Simulation summary

Formula; Space group; Case; Method; Remark; Result; expt.
zinc(II) sulfide; No. 186; sheared by +1.12% between the [1-100] and [0001] axes; DFT-PBE; -; "mean nearest-neighbour (NN) spacing 2.354 Å; shortest bond length from S to its first coordination sphere 2.353 Å; distance from S to its farthest first-shell neighbor 2.360 Å"; -
potassium tantalum oxide; No. 221; (111) in-plane biaxial strain of +2.4%, no out-of-plane cell relaxation; revPBE; doubtful; directional harmonic mean hole mass ⟨1/mh*⟩⁻¹ 1.548 mₑ; -
kesterite copper zinc tin selenide; No. 82; (100) plane strained biaxially by +3%; SevenNet-0 (machine-learned potential); -; "strain energy per atom 5.929 meV atom⁻¹; average in-plane normal stress (+ tensile, − compressive) 1.312 GPa"; -
cubic perovskite strontium titanium oxide; -; -; DFT-r2SCAN; -; calculated lowest direct band-gap energy E_dir 2.628 eV; smallest direct gap 3.77 eV (cubic perovskite, single crystal, 300 K, spectroscopic ellipsometry)
W4Cr; R-3m; -2% biaxial strain in the (11-20) plane; DFT-r2SCAN; -; "average DOS within approximately ±0.2 eV of the Fermi level 0.469 states/eV per atom; strain energy per atom 21.69 meV atom⁻¹; average in-plane normal stress (+ tensile, − compressive) -11.90 GPa"; -
SnSi3O8; Immm; -; BLYP; -; atomic volume 9.4 Å3/atom; -
CoIr3Sn4; No. 146; same cell size and shape as CoNi3Sn4; DFT-PBEsol; -; "mean nearest-neighbour (NN) spacing 2.620 Å; average Ir-site bond length (13 nearest neighbors) 2.866 Å"; -
GaAl4BN6; No. 156; -; SevenNet-0 (machine-learned potential); -; "second-order elastic constant C11 156.4 GPa; second-order elastic constant C12 333.4 GPa; second-order elastic constant C13 114.9 GPa; second-order elastic constant C33 414.1 GPa; second-order elastic constant C44 74.09 GPa"; -
germanium monophosphide; -; two-dimensional crystal, +2.25% in-plane biaxial strain; DFT-PBEsol; without LO-TO splitting; highest-frequency Γ mode without LO–TO splitting 358 cm-1; -
Na5AgTe3; No. 189; -; RPBE; -; calculated lowest direct band-gap energy E_dir 0.879 eV; -
Li2TaNbO6; No. 148; -; revTPSS; -; calculated lowest direct band-gap energy E_dir 2.964 eV; -
Zr2SnPtS8; C2/m; +1.2% biaxial strain in the (100) plane; DFT-r2SCAN; -; calculated lowest direct band-gap energy E_dir 0.930 eV; -
orthorhombic barium titanium oxide; -; -; GW (G0W0@PBE); -; calculated lowest direct band-gap energy E_dir 4.037 eV; BaTiO3 (tetragonal, P4mm): smallest direct gap 3.05 eV (single crystal, 298 K, from k^2 extrapolation, optical absorption edge)
InGaAl2N4; No. 8; (001) plane strained biaxially by +1%; DFT-PBEsol; -; atomic volume 12.0 Å3/atom; -
Sb2Te2S; No. 160; -; HSE06@PBE; -; calculated lowest direct band-gap energy E_dir 0.640 eV; -
calcite-type nitrate of soda; -; under an applied pressure of 1.5 GPa; HSE06@PBE; -; calculated lowest direct band-gap energy E_dir 5.449 eV; -
Cs3AuTe; No. 194; -; r²SCAN+D3(BJ); -; calculated band gap Eg 2.27 eV; -
CuPt-ordered Ga2PAs; -; -; HSE06@PBE; -; calculated band gap Eg 1.47 eV; Ga2PAs (alloy, F-43m): band gap 2.0 eV (300 K)
WMoIr2Co4; No. 38; sheared by +3.6% between the [001] and [100] axes; PET-OMat-S (machine-learned potential); -; "strain energy per atom 6.323 meV atom⁻¹; shearing stress (τ) 4.377 GPa"; -
AgFeC2O6; No. 148; uniaxial strain ε = -2% along [0001]; DFT-PBE; "not the ground state; without LO-TO splitting"; highest-frequency Γ mode without LO–TO splitting 1325 cm-1; -
CdSc2Te4; No. 82; -; DFT-r2SCAN; -; "D_calc 4.512 g/cm3; mean nearest-neighbour (NN) spacing 2.808 Å; unit-cell parameter a 6.408 Å; cell length c 12.77 Å; average Te-site bond length (3 nearest neighbors) 2.819 Å"; -
GaAlNAs; No. 156; -; PW91; doubtful; average DOS within approximately ±0.2 eV of the Fermi level 0.142 states/eV per atom; -
MnCoSi; No. 62; -; DFT-r2SCAN; -; net magnetic moment μ 1.32 μB per atom; -
brookite titania; No. 61; (001) plane strained biaxially by -1.2%; MACE-MPA-0 (machine-learned potential); -; "strain energy per atom 2.882 meV atom⁻¹; average in-plane normal stress (+ tensile, − compressive) -3.517 GPa"; -